BaAlGaTe4 (P-42m) | HISS | computed energy band gap 2.02 eV
InSnSb (P3m1), -0.75% uniaxial strain along [0001] | HSEsol+SOC | computed energy band gap 0.00 eV
HfSeH2 (R3m), -1.5% isotropic strain within the (0001) plane | HSE | computed energy band gap 1.03 eV
Sc5In3N8 (Immm) | BEEF-vdW | computed energy band gap 0.76 eV
SnPbAuI7 (P1) | HSE | computed energy band gap 1.38 eV
HfIn3N4 (Pm-3m), -0.8% isotropic strain within the (110) plane | SCAN+rVV10 | computed energy band gap 0.00 eV
BeZn4S4Te (R3m), -3.6% axial strain along [11-20] at fixed cross-section | HISS | computed energy band gap 1.37 eV
Nb5CN4 (P-6m2) | HSE | computed energy band gap 0.00 eV
gamma-nitrogen (N), 3 GPa | HSE06+D3 | computed energy band gap 8.15 eV [expt.: N2 (Pa-3): optical gap = 8.5 eV (film, 6 K, VUV absorption)]
Ti5Pd (P4/mmm) | HISS+SOC | computed energy band gap 0.00 eV
TiIr2Au (P4/mmm), at the lattice parameters of TiIr2Cu | HSE12 | computed energy band gap 0.00 eV
Ba2HgO2Br2 (C2/m), [001] axis strained uniaxially by +1.2% | HSE (remark: doubtful: the step to a band edge, which was taken from another method's bands, may not hold here) | computed energy band gap 4.94 eV
Li2RbPSe2S2 (Fmm2) | TPSSh | computed energy band gap 2.77 eV
Li2LaLuTe4 (P2/m) | GGA-PBEsol | computed energy band gap 0.86 eV
Co4Pt2Ni2Al3Si (Fmm2) | r²SCAN (remark: doubtful: the cell isn't fully relaxed) | computed energy band gap 0.00 eV
Cu5Ga (Cmmm), +2% isotropic strain within the (001) plane | HSE | computed energy band gap 0.00 eV